Calculated properties

CsMnVF$_{6}$ in Imma, #74 was studied in r²SCAN+U, where its bulk elastic modulus equals 48 GPa.
Within r²SCAN+U, Rb4V2O7 in C2/m is found to have a shear modulus of 17 GPa and an E-modulus of 43 GPa.
Within HSEsol, MgZn$_{3}$Se$_{4}$ in I-42m, #121 is found to have a volume of 23.2 Å³ per atom.
The (11-2) surface of LaAu3Si2 in C2/m was studied in r2SCAN, where its γ$_{surf}$ equals 0.87 J/m².
FeN in F-43m, #216 was studied in r²SCAN, at 300 K with vibrations, where its r2SCAN volume at room temperature including vibrational effects equals 11.00 Å³ per atom. Measurements on it find a volume of 9.99 Å³/atom (diffraction).
Within the Bethe-Salpeter equation for an X-ray absorption spectrum (on r²SCAN's bands), ZrSnO3 in R-3 is found to have a BSE-calculated cross-section σ at the first peak of the oxygen K-edge NEXAFS spectrum of 2.00 Mb.
Heusler Ni2MnSn in Fm-3m was studied in r2SCAN, where its volume equals 13.6 Å³ per atom. As measured, it has a volume of 13.85 Å³/atom (diffraction).
La4Fe3IrSi4 in P-4m2 was studied in r2SCAN, where its formation energy per atom equals -0.59 eV per atom.